HSE06@PBE predicts that GaAl5P5Sb [Cm] has a calculated direct band gap of 1.567 eV.

HSEsol predicts that a free-standing 2D crystal of MgO has a VBM depth below vacuum of 6.06 eV.

DFT-PBE gives rock-salt InN [Fm-3m] a lattice parameter a of 4.708 angstrom, a density of 8.198 g/cc, an average nearest-neighbor distance of 2.354 angstrom, a smallest first-neighbour distance of nitrogen of 2.354 angstrom and a first-shell N bond distance (max.) of 2.354 angstrom. As measured, InN (P63mc) has a density of 6.88 g/cm³.

PET-OMat-S (machine-learned potential) predicts that InCuAu₂ [#47] has a shear modulus (VRH average) of 19.53 GPa, an aggregate Young's modulus Y (VRH) of 55.13 GPa, a ν_VRH of 0.412, an isotropic aggregate V_P of 3.093 km s⁻¹, a S-wave velocity of the polycrystalline material of 1.198 km s⁻¹ and an elastic Debye temperature θ_D of 155.9 K.

DFT-PBE gives CoAl [R-3m] a density of electronic states g(E) within roughly 0.2 eV on either side of the Fermi level of 0.855 states/eV per atom, a ⟨v_F⟩ of 3.540 10⁵ m/s, a spin polarization near the Fermi level of -34.66 % and a max. atomic spin moment m_s of 0.729 Bohr magnetons.

DFT (LDA) gives FeTa₂Hf [#123] a density of 15.33 g/cc, an average nearest-neighbor distance of 2.693 angstrom, a lattice parameter a of 3.036 angstrom, a cell parameter along the c axis of 7.006 angstrom and an average of the 13 shortest interatomic distances from the Ta site of 2.872 angstrom.

DFT-PBE gives TiZrCaBaO₆ [#216] (remark: doubtful) a hole eff. mass (directional harmonic avg.) of 1.246 m0.

PBE0@PBE predicts that wurtzite ZnS [#186] has a calculated direct band gap of 3.946 eV. When it is measured, the band gap is 3.91 eV (2H, 2 K, gap at Gamma).

DFT-PBE predicts that MgCdZn6S8 [P-42m] has a C13 of 54.07 GPa, a C33 of 87.90 GPa, a C44 of 39.08 GPa, a ν_VRH of 0.312, an isotropic aggregate V_P of 5.187 km s⁻¹ and a S-wave velocity of the polycrystalline material of 2.711 km s⁻¹.

DFT-r2SCAN gives MnSrSbF [#129] a magnetic moment of 0.00 μ_B/atom.

DFT-r2SCAN gives Rh₃Hf [#221] a density of electronic states g(E) within roughly 0.2 eV on either side of the Fermi level of 0.788 states/eV per atom and a ⟨v_F⟩ of 4.714 10⁵ m/s.

DFT-r2SCAN predicts that cubic ZrO₂ [#225] (at 8 GPa) has a volume of 10.7 Å³/atom. Measurements on ZrO2 (Fm-3m) at ambient pressure find a volume of 11.34 Å³/atom (diffraction).

DFT-PBEsol gives Sr3CoIrO6 [R-3c] a magnetic moment of 0.36 μ_B/atom.

DFT (LDA) predicts that WSiC₂ [#160] has a density of electronic states g(E) within roughly 0.2 eV on either side of the Fermi level of 0.393 states/eV per atom, a ⟨v_F⟩ of 3.469 10⁵ m/s, a free-carrier plasma energy averaged over all directions of 3.596 eV, an intraband plasma energy for polarisation parallel to the basal plane of 3.893 eV, a free-carrier plasma energy in the c direction of 2.913 eV and a direction-averaged resistivity scaling figure of merit (ρ_0λ) of 15.65 10⁻¹⁶ Ω m².

PET-OMat-S (machine-learned potential) gives Ag₃Cu₃Ni₂ [#187] a volume of 14.7 Å³/atom.

PW91+SOC gives a free-standing 2D crystal of SnSTe a density of electronic states g(E) within roughly 0.2 eV on either side of the Fermi level of 0.678 states/eV per atom.

SevenNet-0+D3(BJ) (machine-learned potential) gives In₂Sb₂SeTe₅ [#160] a formation energy from the elements of -0.26 eV atom⁻¹.

PBE+D3(BJ) gives Au2In [Amm2] a density of electronic states g(E) within roughly 0.2 eV on either side of the Fermi level of 0.274 states/eV per atom.

DFT-PBE gives Cu₂H₂OS [#6] (-2.4% uniaxial strain along [010]) (remark: doubtful: the gap is so narrow that the bands may be crossed or inverted) a calculated energy gap of 0.02 eV.

DFT-PBE predicts that Ga₃InN₄ [#156] (-2.4% uniaxial strain along [0001], other dimensions held) has a calculated energy gap of 0.57 eV. When Ga3InN4 (alloy, P63mc) is measured, the band gap is 2.55 eV (film, 105 nm, 295 K, optical transmission).

DFT-PBE gives Ni₃PtGe₂Si₂ [#6] (-1.5% biaxial strain in the (001) plane) a volume of 13.6 Å³/atom.

DFT-PBEsol predicts that Si₂GeN₄ [#1] (-0.5% uniaxial strain along [010]) has a lowest q = 0 optical phonon frequency ν_opt (minus sign if imaginary) of 143.2 cm^-1, a one-third of the trace of the high-frequency dielectric tensor of 4.597 and a static refractive index n(0) averaged over directions of 2.144.

DFT-PBE predicts that YbReMnSb2 [P3m1] (+1.5% uniaxial strain along [0001]) has a volume of 23.1 Å³/atom.

HSE06@PBE predicts that ZrSn4S10 [P-3m1] has a calculated energy gap of 1.86 eV.